DFT results

Task: estimate the PBE result for LaYH2O4 [Pm, No. 6] (1/1 superlattice).
Answer: average volume per atom 12.5 Å³/atom

Task: estimate the r2SCAN result for ZrMoGe2Si2 [Amm2, No. 38].
Answer: average volume per atom 15.7 Å³/atom

Experimentally, NaCl (Fm-3m) has a volume of 22.19 Å³/atom (diffraction).
Task: estimate the PBEsol result for halite (sodium chloride).
Answer: average volume per atom 22.0 Å³/atom

Q: What does PBEsol give for Sc2V2AlGaAs2 [Pm, No. 6] (1/1 superlattice)?
A: The average volume per atom is 16.2 Å³/atom.